| Formula | Space group | Theory | Result | measured |
|---|---|---|---|---|
| Ba$_3$CaS$_4$ | P4/mmm | r²SCAN+rVV10 | calculated smallest direct band-gap energy E$_g$,dir 2.40 eV | - |
| (NH$_3$OH)$_2$SiF$_6$·2H$_2$O | C2/c | hybrid DFT (HSE06) | calculated smallest direct band-gap energy E$_g$,dir 8.56 eV; calculated electronic band gap E$_g$ with SOC included 8.56 eV | - |
| O$_7$Ra$_3$Ti$_2$ | I4/mmm | hybrid DFT (HSE06) | calculated smallest direct band-gap energy E$_g$,dir 3.25 eV; calculated electronic band gap E$_g$ with SOC included 3.05 eV; calculated lowest direct energy gap with spin–orbit effects 3.05 eV | - |
| tantala (Ta$_2$O$_5$) | Pmmn | GW (G0W0 from r²SCAN) | calculated smallest direct band-gap energy E$_g$,dir 4.92 eV; Z(VBM) 0.75; quasiparticle residue at the bottom of the conduction band 0.81; calculated electronic band gap E$_g$ with SOC included 4.17 eV; calculated lowest direct energy gap with spin–orbit effects 4.89 eV | Ta2O5 (Amm2): band gap 4.0 eV (powder, diffuse reflectance); Ta2O5 (orthorhombic): band gap 4.1 eV |
| NpO$_6$Y$_2$ | P4$_2$/mnm | r²SCAN+U | calculated smallest direct band-gap energy E$_g$,dir 2.80 eV; calculated electronic band gap E$_g$ with SOC included 2.51 eV | - |
| C$_6$H$_6$F$_4$N$_4$O$_8$ | P2$_1$/c | hybrid DFT (HSE06) | calculated smallest direct band-gap energy E$_g$,dir 5.88 eV; calculated electronic band gap E$_g$ with SOC included 5.88 eV | - |
| H$_6$K$_2$Zr | Ama2 | hybrid DFT (HSE06) | calculated smallest direct band-gap energy E$_g$,dir 4.32 eV; calculated electronic band gap E$_g$ with SOC included 4.25 eV | - |
| F$_6$SrZn$_2$ | C2/m | DFT (r2SCAN) | calculated smallest direct band-gap energy E$_g$,dir 5.48 eV | - |